fcc Mo / PBEsol+SOC / volume per atom 16 A^3/atom [measured: Mo (Im-3m): volume = 15.57 Å³/atom (diffraction)]